Simulation summary

cubic NaClO3 by r²SCAN+D3 → bulk modulus B 34 GPa; vs experiment: bulk modulus 25.58 GPa (cubic, 298 K, adiabatic, from single-crystal constants, ultrasonic pulse)
Hg7InS6Cl5 (space group P-1) by vdW-DF2 → calculated smallest direct gap 1.04 eV
CsCl-type CsBr (space group Pm-3m, #221) by revPBE+D3 → longitudinal sound speed 2.28 km s⁻¹, shear sound velocity 1.33 km s⁻¹, characteristic Debye temperature Θ 126 K; vs experiment: longitudinal speed of sound 2.464 km/s (CsCl structure, polycrystal, derived from elastic constants and density, VRH average), transverse speed of sound 1.408 km/s (CsCl type, single crystal, 298 K, Hill average of single-crystal constants, ultrasonic pulse), Debye temperature 151 K (CsCl type, 298 K)
Cs2AgF4 (space group Cmce, #64) by r²SCAN0 → E_form -2.35 eV/atom
galena (PbS) by r²SCAN0 → G (polycrystalline average) 34.1 GPa, aggregate Young's modulus 86.3 GPa, aggregate Poisson's ratio 0.264, elastic constant C11 145 GPa, elastic constant C12 19.2 GPa, elastic constant C13 19.2 GPa; vs experiment: shear modulus 32.6 GPa (galena), Young's modulus 84 GPa (cubic, 293 K, polycrystal average from single-crystal data), Poisson's ratio 0.28 (rock salt, ultrasonic sound velocity), C11 127 GPa (galena, single crystal, 298 K), C12 29.8 GPa (300 K)
zinc-blende CuCl, on the r2SCAN structure by PBE0 → calculated smallest direct gap 3.12 eV; vs experiment: band gap 3.4 eV (zincblende)
MnV2O4 (space group Fd-3m, #227) by r²SCAN+U → Mn spin magnetic moment ms 4.02 μB, V spin magnetic moment ms 1.51 μB; vs experiment: ordered moment 4.2 μB (for Mn, roughly, at 5 K, by neutron diffraction, on a powder), ordered moment 1.3 μB (for V, roughly, at 5 K, by neutron diffraction, on a powder)
kesterite-type Cu2ZnSnS4 by optB88-vdW → atomic volume 20.4 Å3/atom; vs experiment: volume 20.02 Å³/atom (293 K, diffraction)
α-SnS (space group Pnma) by r²SCAN+rVV10, corrected for spin-orbit coupling → calculated smallest direct gap 1.24 eV; vs experiment: smallest direct gap 1.3 eV (alpha-SnS, orthorhombic Pnma, single crystal, 300 K, spectroscopic ellipsometry)
ilmenite NiTiO3 (space group R-3, #148) by r2SCAN (remark: with HSE06's ε∞) → ω_max(Γ) with LO-TO splitting 799 cm⁻¹
Tl2BiP2S7 (space group C2/c, #15), on the r2SCAN+rVV10 structure by mBJ → calculated smallest direct gap 2.71 eV
BaCu2GeS4 (space group P3121) by r²SCAN-L → E_form -0.93 eV/atom
YVO4 (space group I41/amd, #141) by rVV10 → calculated band gap 2.79 eV; vs experiment: band gap 3.7 eV (phosphor host, Eu activated)
Ca3Fe2Si3O12 (space group Ia-3d) by LDA → bulk modulus B 161 GPa; vs experiment: bulk modulus 159 GPa (andradite (garnet), single crystal, single-crystal X-ray diffraction)
3C-SiC by revPBE → G (polycrystalline average) 184 GPa, aggregate Young's modulus 425 GPa, aggregate Poisson's ratio 0.158, elastic constant C11 376 GPa, elastic constant C12 123 GPa, elastic constant C13 123 GPa; vs experiment: shear modulus 191 GPa (β), Young's modulus 450 GPa (polycrystal, CVD, average of commercial grades), Poisson's ratio 0.16 (β, cubic, polycrystal, chemical vapor deposited), C11 390 GPa (cubic), C12 142 GPa (β, single crystal, 298 K)
CrSb2 (space group Pnnm, #58) by r2SCAN → unit-cell edge length a 6.084 Å, b lattice parameter 6.957 Å; vs experiment: a = 6.028, b = 6.874, c = 3.272 Å (powder, on the paper's own axes)
Na2SO3 (space group P-3, #147) by vdW-DF2 → calculated smallest direct gap 5.11 eV
TlTiO(PO4) (space group Pna21, #33) by r²SCAN+D3 (remark: D3 may have made this false) → unit-cell edge length a 12.956 Å, b lattice parameter 6.500 Å, c-axis length 10.528 Å; vs experiment: a = 12.906, b = 6.468, c = 10.519 Å (293 K, diffraction, on the paper's own axes)
CdSiP2 (space group I-42d) by r²SCAN+D3 (remark: the highest of several in any direction) → zone-center LO phonon frequency 512 cm⁻¹
Rb4Ge(P2S6)2 (space group C2/c) by optB88-vdW → calculated smallest direct gap 1.88 eV
rock-salt RbI by HSE06 → static εr 5.4; vs experiment: static permittivity 4.91 (290 K)
antifluorite Rb2S (space group Fm-3m) by rev-vdW-DF2 → calculated smallest direct gap 2.20 eV
CrOCl (space group Pmmn, #59) by SCAN → atomic volume 16.2 Å3/atom
NZP-type RbTi2(PO4)3 by HSE06+D3 → calculated smallest direct gap 4.62 eV
BaNd2ZnO5 (space group I4/mcm, #140) by B3LYP (remark: 4f levels left out) → calculated band gap 5.00 eV
CaMn2O4 (space group Pbcm) by r2SCAN → E_form -2.51 eV/atom
Ba5(BO3)3F (space group Pnma, #62), on the r2SCAN structure by DD-r²SCANH with spin-orbit coupling → calculated band gap 7.37 eV; vs experiment: optical gap 5.42 eV (orthorhombic, Sr5(BO3)3F type, single crystal, 80 K, optical absorption)
RbSn2Br5 (space group I4/mcm, #140) by r2SCAN → calculated smallest direct gap 2.84 eV; vs experiment: optical gap 3.2 eV (powder, optical spectroscopy)
orthorhombic GdScO3 by revPBE+D3 (remark: of the electrons alone, at long wavelengths) → refractive index n 2.23, optical birefringence 0.0605; vs experiment: GdScO3 (Pnma): refractive index 2.17 (film, ellipsometry at 400 nm)
Mo2N (space group I41/amd, #141) by r2SCAN → E_form -0.33 eV/atom; vs experiment: formation enthalpy -69.61 kJ/mol (powder, 298 K, combustion calorimetry)
Cs5P5Se12 (space group P-4, #81) by revPBE → atomic volume 40.2 Å3/atom; vs experiment: volume 33.46 Å³/atom (292 K, diffraction)
Ba4Cu3Ge20 (space group Pm-3n, #223) by r²SCAN+D3 → atomic volume 22.2 Å3/atom; vs experiment: volume 22.53 Å³/atom (diffraction)